{"compound": "orthorhombic cesium lead bromide", "space_group": "Pnma, No. 62", "method": "DFT-r2SCAN", "atomization energy per atom [eV/atom]": 3.00}
{"compound": "fcc nickel", "method": "DFT (LDA)", "shear modulus of a randomly oriented polycrystal [GPa]": 115, "orientation-averaged Young's modulus [GPa]": 300, "Poisson's ratio (polycrystalline average)": 0.304, "second-order elastic constant C11 [GPa]": 350, "second-order elastic constant C12 [GPa]": 208, "second-order elastic constant C13 [GPa]": 208, "experiment": "shear modulus 78 GPa (approximate value), Young's modulus 200 GPa (fcc), Poisson's ratio 0.31 (293 K), C11 250.8 GPa (single crystal, 298 K), C12 147 GPa (single crystal, bulk value, ultrasonic)"}
{"compound": "tetragonal P₂S₈Zn₃", "space_group": "P-4n2, No. 118", "method": "r²SCAN+D3", "theoretical VBM–CBM gap [eV]": 2.68, "experiment": "band gap 3.12 eV (optical)"}
{"compound": "Cs2AgBiCl6 double perovskite", "space_group": "Fm-3m", "method": "DFT-HSE06", "formation energy [eV/atom]": -1.44}
{"compound": "rock-salt sodium bromide", "method": "HSEsol", "formation energy [eV/atom]": -1.72, "experiment": "formation enthalpy -359.9 kJ/mol (298 K, thermochemical tables)"}
{"compound": "orthorhombic LaGaO3", "space_group": "Pnma", "method": "rVV10", "formation energy [eV/atom]": -2.85}
{"compound": "Nb5Ga3", "space_group": "I4/mcm", "method": "HSEsol", "average volume per atom [Å³ per atom]": 16.4, "experiment": "volume 16.78 Å³/atom (diffraction)"}
{"compound": "CsCl-type CdTm", "space_group": "Pm-3m, No. 221", "method": "RPBE", "longitudinal elastic wave velocity [km s⁻¹]": 3.19, "shear sound velocity [km s⁻¹]": 1.74, "Debye temperature [K]": 189}